Computed values

Measurements on ScTaFe4 (alloy, P63/mmc) find an ordered moment of 0.32 μB (for Fe, 1.5 K, neutron powder diffraction). With r2SCAN, we obtain for cubic ScTaFe₄ (space group F4̄3m) a largest local moment of 2.45 Bohr magnetons, a volume magnetization μ0M of 1.02 T and a magnitude of the spin polarization at the Fermi level of 11 %. With PBE, we obtain for orthorhombic Cs₂BaEuCl₆ (space group Cmc2₁) a largest local moment of 6.82 Bohr magnetons, a volume magnetization μ0M of 0.20 T and an energy gain of the FM state over the most stable alternative spin configuration of 0.0 meV per magnetic atom. With PBE, we obtain for tetragonal Fe₂Ir₂Al (space group I4/mmm) a largest local moment of 2.92 Bohr magnetons, a volume magnetization μ0M of 1.19 T, a magnitude of the spin polarization at the Fermi level of 49 % and an energy gain of the FM state over the most stable alternative spin configuration of 49 meV per magnetic atom. With PBE, we obtain for hexagonal GdTh₂As₂Te (space group P6₃/mmc) a largest local moment of 6.89 Bohr magnetons, a volume magnetization μ0M of 0.46 T, a magnitude of the spin polarization at the Fermi level of 20 % and an energy gain of the FM state over the most stable alternative spin configuration of 2 meV per magnetic atom.